## barium tungsten oxide Ba2WO5 (Pnma), P incorporated on the O sublattice (site 3 of 4), site fraction 1/20
B1WC results
remark: doubtful: a missing or small moment may come from starting with too little spin, or none
calculated largest energy gap near the Fermi level: 1.286 eV
net spin magnetization integrated over the cell: 0.000 Bohr magnetons
maximum local spin moment: 0.000 Bohr magnetons
experiment: undoped Ba2WO5 (Pnma): band gap 3.9 eV (powder, UV-vis diffuse reflectance)

## LaRhSn5 intermetallic (P4/mmm), Sb incorporated on the Sn sublattice (11-fold site), site fraction 1/20
HSE06 results
remark: doubtful: it includes the strain energy of another functional's geometry
ΔE_sub: 0.06 eV

## yttrium scandium sulfide YSc2S3 (P-3m1), (10-10) slab, 6.4 Å thick film
HSEsol+SOC results
calculated band gap: 0.00 eV

## ZnN2H4Te (P21), neutral H monovacancy (site 3 of 4), 32-site supercell
HSE06 results
average outward breathing displacement of the defect's nearest neighbours: 0.033 Å
largest atomic shift in the host crystal: 0.923 Å

## α-cristobalite GeO2, Sc incorporated on the Ge sublattice, site fraction 1/8
DD-r2SCANH results
calculated HOMO-LUMO gap: 4.105 eV
net spin magnetization integrated over the cell: 1 Bohr magnetons
maximum local spin moment: 0.464 Bohr magnetons

## InAlSe2 (Cc), Bi substituting for Se (site 2 of 2), 1 in 16
PBEsol results
unit-cell parameter a: 9.843 Å
unit-cell parameter b: 8.382 Å
unit-cell edge length c: 6.510 Å
⟨d⟩ from the doped site to its 2 NNs: 2.699 Å
ΔV_atom/V_atom: -0.282 %

## ordered Cd0.125Zn0.875O (P3m1), neutral O monovacancy (site 5 of 8), 64-atom cell, chemical potentials of the pure elements
PBEsol results
defect formation energy: 3.86 eV

## hafnium platinum selenide Hf3PtSe8 (C2/m), neutral Hf monovacancy (site 1 of 2), 36-site supercell
PBEsol results
calculated largest energy gap near the Fermi level: 0.223 eV
calculated HOMO-LUMO gap: 0.216 eV